Simulation summary

Cd3Se2Te [Cmc21] was studied in PET-OMAD-S+D3(BJ) (machine-learned potential) (remark: without LO-TO splitting), where its top optical phonon equals 200 cm-1.
monoclinic MgCuW2O8 [P2, monoclinic] was studied in PBE, where its mean distance from the Cu site to its 6 nearest neighbours equals 2.110 Å.
Within MACE-MPA-0 (machine-learned potential), γ-stannous fluoride [P4_12_12, tetragonal] is found to have a volume of 20.4 Å³/atom. In the lab, SnF2 (P212121) shows a volume of 18.11 Å³/atom (diffraction).
Within PBE, Tl3AsSe3 [R3m] (-2% biaxial strain in the (10-10) plane) is found to have a lattice constant c of 7.130 Å, a density of 7.086 g/cm³, a mean distance to the nearest neighbour of 2.726 Å, a shortest distance from Se to its first shell of neighbours of 2.425 Å, a longest distance from Se to its first shell of neighbours of 2.433 Å and a strain normal to the (10-10) plane of 2.502 %. Measurements on unstrained Tl3AsSe3 (R3m) find a = 9.87, c = 7.094 Å (single crystal) and a density of 7.83 g/cm³.
Within PBE+D3(BJ), CdI2-type hafnium disulfide (biaxially strained by +2.4% in the (0001) plane) is found to have a strain normal to the (0001) plane of -0.982 %.
monoclinic Co4HfZrSi4 [C2/m, monoclinic] (strained +3.6% in shear between [001] and [010]) was studied in PBE, where its density of states within about 0.2 eV of the Fermi level equals 0.544 states/eV per atom, its energy relative to the unstrained cell equals 7.220 meV/atom and its shear stress equals 4.772 GPa.
rhombohedral SiGe [R3m, rhombohedral] was studied in PBE, where its hole mass (harmonic mean over directions) equals 0.109 m_e.
Within PBE, tetragonal Sr2ZnSn3O9 [P4/mmm, tetragonal] (P = 4.5 GPa) is found to have a calculated band gap of 0.53 eV.
Within PBEsol, WMoSi4 [C2/m] (+1% biaxial strain in the (001) plane) is found to have a volume of 13.5 Å³/atom.
Within PET-MAD-S 1.6 (machine-learned potential), In2GaAs3 [I-4m2] is found to have a bulk modulus of 57 GPa.
Within HSE06@PBE, monoclinic GaAl3N4 [Cm, monoclinic] (biaxially strained by -1.5% in the (001) plane) is found to have a calculated band gap of 5.00 eV. In the lab, Al0.75Ga0.25N (alloy, wurtzite, P63mc) shows a band gap of 5.25 eV (film, 300 K, deep-UV photoluminescence).
Within PBE, monoclinic GaAl2BN4 [Pm, monoclinic] is found to have a mean electron mass of 0.33 m_e.